Simulation summary

Crystal	Symmetry	Case	Functional	Remark	Ionization energy [eV]	experiment
nickelous bromide	R-3m, No. 166	free-standing 2D crystal, 2-layer-thick film	r²SCAN+rVV10	-	6.60	-
ordered BiBr0.5I1.5Cl	-	free-standing 2D crystal	HSE06@PBE	doubtful	7.34	-
ZnTe	F-43m	(110) surface, 10.7 Å film	LDA+U	-	5.49	ionisation energy 5.76 eV ((110) face)
(100)-oriented GeZrO4 surface	Cmmm, No. 65	9.9 Å thick	DFT-PBE	-	7.50	-
rhombohedral bismuth(III) iodide	R-3, No. 148	free-standing 2D crystal, thickness 1 layer	HSE06@PBE	-	6.98	BiI3 (R-3): ionisation energy 6.3 eV (film, ultraviolet photoelectron spectroscopy)
(100)-oriented Li2PbGeS4 surface	I-42m, No. 121	9.7 Å thick	DFT-r2SCAN	-	6.46	-
HfSSe	P3m1, No. 156	free-standing 2D crystal, 3-layer-thick film	HSE06@PBE	-	6.15	-
Pt3Se4S2	R3	sheet, 1 layer	DFT (LDA)	doubtful	5.85	-